With DFT-PBEsol, we obtain for ordered Cd₀.₅Hg₀.₅Se in No. 115 a volume of 28.5 Å³/atom.
With LDA+U, we obtain for Li₃AuO₃ in No. 136 (same cell size and shape as Li₃CuO₃) a calculated band gap of 1.65 eV.
With DFT-PBE, we obtain for ordered In₀.₇₅Ga₀.₂₅N in No. 6 (+1.5% biaxial strain parallel to (001)) an energy relative to the unstrained cell of 4.549 meV/atom and a mean in-plane stress, positive in tension of 3.335 GPa.
Calculations on ordered In₀.₅Al₀.₅P in No. 156 (same cell size and shape as GaAlP₂) with PBE0@PBE yield a calculated band gap of 2.67 eV. As measured, In0.5Al0.5P (alloy, F-43m) has a smallest direct gap of 2.69 eV (film, 5 K).
With DFT-PBE, we obtain for MnFe₂Ge in No. 225 (remark: not the ground state) a net magnetic moment of 0.75 μB/atom. When MnFe2Ge (hexagonal DO19, P63/mmc) is measured, the saturation moment per atom is 1.255 μB (5 K, vibrating sample magnetometry).
Calculations on YSi₂TaO₈ in No. 119 (under uniaxial strain of +1% in the [100] direction) with HSE06@PBE yield a calculated smallest direct gap of 5.484 eV.
Calculations on ordered Sc₀.₅Ga₀.₅N in No. 166 (+1% biaxial (0001) strain at constant perpendicular cell length) with DFT (LDA) yield a calculated smallest direct gap of 2.730 eV.
Calculations on AgInCl4 in C2/m (-0.75% biaxial strain in the (100) plane) with DFT (LDA) (remark: without LO-TO splitting) yield a highest zone-center phonon frequency of 294 cm-1.
Calculations on Co₃Fe in No. 12 with MACE-MPA-0 (machine-learned potential) yield a volume of 11.2 Å³/atom.
With DFT-PBEsol, we obtain for PtPd₃SiGe₃ in No. 6 a volume of 15.6 Å³/atom.
Calculations on ordered VS₀.₅Se₁.₅ in No. 164 with DFT (r2SCAN) yield a density of states within about 0.4 eV of the Fermi level of 0.223 states/eV per atom, a spin polarisation near the Fermi level of -14.45 % and a largest spin moment on one atom of 0.976 μB.
Calculations on Mg14AgSb in P-6m2 (+2% uniaxial strain along [0001], other dimensions held) with DFT (r2SCAN) yield a mean distance to the nearest neighbour of 3.122 Å, a shortest distance from Ag to its first shell of neighbours of 3.112 Å and a longest distance from Ag to its first shell of neighbours of 3.136 Å.
With DFT-PBEsol, we obtain for BaPbZrNbO6 in Pmmm a formation energy of -2.73 eV/atom.
Calculations on La₂ScTiO₆ in No. 123 (P = 6 GPa) with DFT (r2SCAN) yield a net magnetic moment of 0.09 μB/atom.
With SevenNet-0 (machine-learned potential), we obtain for Ti₅Cr₂N₇ in No. 12 (C2/m atomic arrangement with 38% mixed pairs) a formation energy of -1.38 eV/atom.
With PBEsol0, we obtain for rock-salt LiCl in No. 225 a calculated smallest direct gap of 8.502 eV. Measurements on it find a band gap of 9.5 eV (rock-salt, approximate).